Simulation summary

InGaAlN3 (space group P3m1) was studied in PBE0, where its calculated lowest direct bandgap equals 2.612 eV. When SiC (3C, F-43m) is measured, the smallest direct gap is 6.0 eV (298 K). Within GW (G0W0 from PBE), moissanite-6H (SiC) (P63mc configuration 2 prior to optimization) is found to have a calculated lowest direct bandgap of 4.086 eV. Within PBE, InAlPAs (space group Pm) is found to have a calculated lowest direct bandgap of 1.101 eV. Within HSE06@PBE, Sb2Se2Te (space group R3m) (+2% equibiaxial strain in (0001)) (remark: doubtful: the gap is so narrow that the bands may be crossed or inverted) is found to have a calculated lowest direct bandgap of 0.099 eV. Experiment gives unstrained SnO2 (rutile, P42/mnm) a band gap of 3.5 eV. SnO2 (space group C2) (-1% equibiaxial strain in (001)) was studied in PBE0@PBE, where its calculated lowest direct bandgap equals 4.802 eV. Within r²SCAN, AsPN2Cl4 (space group Cm) is found to have a calculated lowest direct bandgap of 3.388 eV. Within PBEsol, MgZn4S4Se (space group R3m) (+1.5% equibiaxial strain in (10-10)) is found to have a calculated lowest direct bandgap of 1.412 eV. Experiment gives Sc2O3 (bixbyite, Ia-3) a band gap of 6.3 eV. Sc2O3 (space group R-3c) was studied in PW91, where its calculated lowest direct bandgap equals 4.234 eV. Experiment gives WSSe (alloy, P63/mmc) an optical gap of 1.77 eV (1 layer, micro-photoluminescence peak). Within GW (G0W0 from PBE), WSSe (space group P-3m1) (ε_[11-20] = +0.75%, uniaxial) is found to have a calculated lowest direct bandgap of 2.133 eV. Within PBEsol, In3Ga3P5As (space group P3m1) (remark: doubtful: the gap is so narrow that the bands may be crossed or inverted) is found to have a calculated lowest direct bandgap of 0.057 eV. As measured, unstrained AgGaS2 (chalcopyrite, I-42d) has a band gap of 2.69 eV (300 K, direct). chalcopyrite AgGaS2 (space group I-42d) (+3% biaxial strain in the (001) plane) was studied in PBE+D3, where its calculated lowest direct bandgap equals 1.058 eV. BaAl2HfO6 (space group R32) (P = 6 GPa) was studied in PBEsol, where its calculated lowest direct bandgap equals 3.208 eV. Within LAK, ScGaO3 (space group P6_3/mmc) (+2.4% equibiaxial strain in (11-20)) is found to have a calculated lowest direct bandgap of 3.710 eV. cubic PbTiO3 (input space group Pmmm, No. 47) was studied in PBE, where its calculated lowest direct bandgap equals 1.708 eV. Experimentally, BaSrTi2O6 (alloy, Pm-3m) has a smallest direct gap of 3.96 eV (film, optical transmittance). Within HSE06, BaSrTi2O6 (space group Amm2) (ε_[001] = -4.5%, uniaxial) is found to have a calculated lowest direct bandgap of 3.227 eV. Cs3AuSe (space group P6_3/mmc) (at the lattice parameters of Cs3AuS) was studied in rSCAN, where its calculated lowest direct bandgap equals 1.832 eV. When CdZnSe2 (alloy, F-43m) is measured, the band gap is 2.1 eV (experimental value quoted from Adachi's 2009 compilation). CdZnSe2 (space group R3m) was studied in PBE0@PBE, where its calculated lowest direct bandgap equals 2.290 eV. In the lab, unstrained WS2 (P63/mmc) shows a smallest direct gap of 1.98 eV (300 K, A exciton transition energy, exciton binding not added). WS2 (space group P6_3/mmc) (+0.8% equibiaxial strain in (0001)) was studied in PBE+D3(BJ), where its calculated lowest direct bandgap equals 1.726 eV. Within PBEsol, HfSiO4 (space group F-43m) is found to have a calculated lowest direct bandgap of 4.894 eV. Measurements on ZrO2 (tetragonal, P42/nmc) find a smallest direct gap of 5.87 eV (film, nanostructure, 5 nm layers in Al2O3 nanolaminate, Al2O3 absorption subtracted, optical transmission and reflection). Within GW (G0W0 from PBE), ZrO2 (space group P4_2/nmc) (+2.4% equibiaxial strain in (001)) is found to have a calculated lowest direct bandgap of 5.093 eV. HfZr3O8 (space group P-4m2) (ε_[110] = +2.4%, uniaxial) was studied in HSE06@PBE, where its calculated lowest direct bandgap equals 6.037 eV. CaPbZr2O6 (space group Pmm2) was studied in PBE0@PBE, where its calculated lowest direct bandgap equals 5.380 eV. BiSbSe3 (space group C2/m) was studied in HSE06 (remark: doubtful: the step to a band edge, which was taken from another method's bands, may not hold here), where its calculated lowest direct bandgap equals 0.507 eV. SrPbAsI (space group Pmm2) was studied in PBE0@PBE, where its calculated lowest direct bandgap equals 2.378 eV. Within r²SCAN, YAlN2 (space group I4_1/amd) (at the lattice parameters of YScN2) is found to have a calculated lowest direct bandgap of 2.002 eV. Within revPBE, CaCdF4 (space group P4/mmm) (-1.6% equibiaxial strain in (100)) is found to have a calculated lowest direct bandgap of 4.497 eV. Within PBEsol, Ga3PAs2 (space group P3m1) is found to have a calculated lowest direct bandgap of 0.455 eV. Within GW (G0W0 from PBEsol), ScIn3N4 (space group Pm-3m) is found to have a calculated lowest direct bandgap of 1.308 eV. Within LDA, GeO (space group Cmc2_1) (P = 4 GPa) is found to have a calculated lowest direct bandgap of 1.952 eV. Experiment gives MgTe (β, wurtzite, P63mc) at ambient pressure a band gap of 3.49 eV (direct). wurtzite MgTe (space group P6_3mc) (P = 3 GPa) was studied in HSE06@PBE, where its calculated lowest direct bandgap equals 3.650 eV. Within HSE06@PBE, CdZn5O6 (space group P3m1) (-1% biaxial strain in the (0001) plane) is found to have a calculated lowest direct bandgap of 1.700 eV. Within PW91, Ge3Si3N8 (space group Pm) (biaxially strained by +3% in the (100) plane, cell otherwise fixed) is found to have a calculated lowest direct bandgap of 2.464 eV.